DFT results

Measurements on unstrained BaTiO3 (Amm2) find a volume of 12.85 Å³/atom (diffraction). According to PET-MAD-S 1.6 (machine-learned potential), BaTiO₃ in Amm2, #38 (-2.4% strain applied along the [100] axis) has a cell volume per atom of 13.0 A^3/atom.
At the GGA-PBE level, Ni₄NbGe₃ in Pm, #6 shows a theoretical Eg of 0.00 eV.
According to rev-vdW-DF2, MoReTe₄ in P-6m2, #187 (P = 1 GPa) has a cell volume per atom of 24.8 A^3/atom.
At the GGA-PBEsol level, Tl2CO3 in C2/m (+3% biaxial strain in the (010) plane) (remark: doubtful) shows a mh* (harmonic average over directions) of 2.023 m_e.
At the GGA-PBE level, monoclinic WO₃ in P2₁/c, #14 (-1% strain applied along the [100] axis) shows a maximum first-shell bond length around oxygen of 1.982 Å and a strain averaged over the two transverse directions of 0.169 %.
At the HSE06@PBE level, MgCdSe₂ in P3m1, #156 shows a theoretical Eg of 2.34 eV.
According to rev-vdW-DF2, SbBN₂ in P-6m2, #187 has an average DOS within approximately ±0.2 eV of the Fermi level of 0.413 states/eV per atom.
According to PBE+D3, LiCH₃S₃ in Pna2₁, #33 (remark: doubtful: it includes the strain energy of another functional's geometry) has a formation energy per atom of -0.28 eV atom⁻¹.
According to PET-OMAD-S (machine-learned potential), In2GaP2As in Imm2 has a formation energy per atom of -0.25 eV atom⁻¹.
According to PET-OMat-S (machine-learned potential), WZrC₂ in R-3m, #166 has a formation energy per atom of -0.46 eV atom⁻¹.
At the GGA-PBEsol level, CdHgZn₂Te₄ in I-4, #82 (+0.75% strain applied along the [110] axis) shows a strain averaged over the two transverse directions of -0.239 %.
At the PBE+D3 level, HgBa₂CuO₄ in P4/mmm, #123 (+1.5% strain applied along the [100] axis) shows a cell volume per atom of 19.1 A^3/atom.